Task: estimate the DFT-r2SCAN result for Bi incorporated on the Te sublattice (Bi_Te) (next to 1 Cd and 3 Zn) in Cd3Zn4S3Te4 (No. 160) (1 in every 12 substituted).
Answer: unit-cell edge length a 4.220 angstrom, lattice constant c 74.04 angstrom, mean dopant–neighbour distance over the 4 closest atoms 2.687 angstrom and lattice volume change on a per-atom basis 0.074 %

Q: What does DFT-HSE06 give for Ag2GeS3 (No. 36)?
A: The unit-cell edge length a is 11.95 angstrom, the unit-cell edge length b is 7.056 angstrom, the lattice constant c is 6.440 angstrom, the density ρ is 4.705 g cm⁻³, the average distance from each atom to its closest neighbor is 2.311 angstrom and the mean interatomic distance between germanium and its 4 nearest neighbouring atoms is 2.241 angstrom.
Experimentally, it has a = 11.791, b = 7.079, c = 6.344 Å (diffraction, on the paper's own axes) and a density of 4.828 g/cm³ (orthorhombic, calculated from lattice parameters, X-ray).

Q: What does DFT-r2SCAN give for Mn incorporated on the Bi sublattice (Mn_Bi) in La2BiSbTe2 (No. 115) (1 in every 4 substituted)?
A: The unit-cell edge length a is 4.443 angstrom, the lattice constant c is 9.739 angstrom, the mean dopant–neighbour distance over the 8 closest atoms is 3.275 angstrom and the lattice volume change on a per-atom basis is -0.848 %.

Task: estimate the DFT-r2SCAN result for Ta incorporated on the Cu sublattice (Ta_Cu) in theta-Al2Cu (No. 140) (Ta doping level: 25%).
Answer: unit-cell edge length a 6.066 angstrom, lattice constant c 5.069 angstrom, mean dopant–neighbour distance over the 10 closest atoms 2.688 angstrom and lattice volume change on a per-atom basis 7.986 %

Q: What does DFT-r2SCAN give for Co2AuSi4 (No. 166)?
A: The unit-cell edge length a is 3.676 angstrom and the lattice constant c is 24.72 angstrom.

Q: What does DFT-PBEsol give for Ba substituting for La in La2Zn3GaGe4 (C222) (1 in 6)?
A: The unit-cell edge length a is 6.407 angstrom, the unit-cell edge length b is 6.403 angstrom, the lattice constant c is 9.717 angstrom, the mean dopant–neighbour distance over the 18 closest atoms is 3.426 angstrom and the lattice volume change on a per-atom basis is 1.185 %.

Task: estimate the DFT-r2SCAN result for MoWO6 (No. 99).
Answer: unit-cell edge length a 5.295 angstrom and lattice constant c 4.014 angstrom

Q: What does DFT-r2SCAN give for Cr substituting for V in CaV2O6 (C2/m) (25% Cr)?
A: The unit-cell edge length a is 10.20 angstrom, the unit-cell edge length b is 3.659 angstrom, the lattice constant c is 7.029 angstrom, the mean dopant–neighbour distance over the 5 closest atoms is 1.796 angstrom and the lattice volume change on a per-atom basis is -0.118 %.

Q: What does r²SCAN+D3(BJ) give for P substituting for Te in YSiTe3 (P-31m) (1 in 18)?
A: The unit-cell edge length a is 7.226 angstrom, the lattice constant c is 7.155 angstrom, the average nearest-neighbor distance at the doped site is 2.187 angstrom and the lattice volume change on a per-atom basis is -2.752 %.

Task: estimate the DFT-r2SCAN result for PbGe5SSe5 (Pm).
Answer: unit-cell edge length a 6.871 angstrom, unit-cell edge length b 3.951 angstrom, lattice constant c 10.77 angstrom, density ρ 5.663 g cm⁻³, average distance from each atom to its closest neighbor 2.626 angstrom and mean interatomic distance between lead and its 6 nearest neighbouring atoms 3.063 angstrom

Task: estimate the DFT-r2SCAN result for Sn incorporated on the Te sublattice (Sn_Te) in kesterite-type Cu2ZnGeTe4 (1 in every 16 substituted).
Answer: unit-cell edge length a 6.010 angstrom, lattice constant c 12.04 angstrom, mean dopant–neighbour distance over the 4 closest atoms 2.623 angstrom and lattice volume change on a per-atom basis -0.111 %

Task: estimate the DFT-r2SCAN result for Mn incorporated on the W sublattice (Mn_W) in WMoCuAl5 (No. 123) (1 in every 4 substituted).
Answer: unit-cell edge length a 3.753 angstrom, lattice constant c 8.167 angstrom, mean dopant–neighbour distance over the 12 closest atoms 2.653 angstrom and lattice volume change on a per-atom basis -0.684 %

Q: What does DFT-HSE06 give for hexagonal InGaO3 (No. 194)?
A: The unit-cell edge length a is 3.320 angstrom and the lattice constant c is 12.06 angstrom.
Experiment gives it a = 3.31, c = 12.039 Å (diffraction).

Q: What does DFT-PBEsol give for Co2Al5 (No. 166)?
A: The unit-cell edge length a is 2.755 angstrom, the lattice constant c is 43.80 angstrom, the density ρ is 4.373 g cm⁻³, the average distance from each atom to its closest neighbor is 2.527 angstrom and the separation of the closest pair of atoms is 2.426 angstrom.
Measurements on Co2Al5 (P63/mmc) find a density of 4.329 g/cm³ (X-ray).

Q: What does DFT-r2SCAN give for In incorporated on the vanadium sublattice (In_V) in L12 VRh3 (1 in every 8 substituted)?
A: The unit-cell edge length a is 3.798 angstrom, the mean dopant–neighbour distance over the 12 closest atoms is 2.761 angstrom and the lattice volume change on a per-atom basis is 1.486 %.

Task: estimate the DFT-r2SCAN result for Au incorporated on the Zn sublattice (Au_Zn) (site 3 of 5) in Ba2AgZn7 (No. 115) (1 in every 28 substituted) (remark: doubtful: the k-mesh, or the interpolation on it, may be too coarse).
Answer: unit-cell edge length a 4.597 angstrom and lattice constant c 10.53 angstrom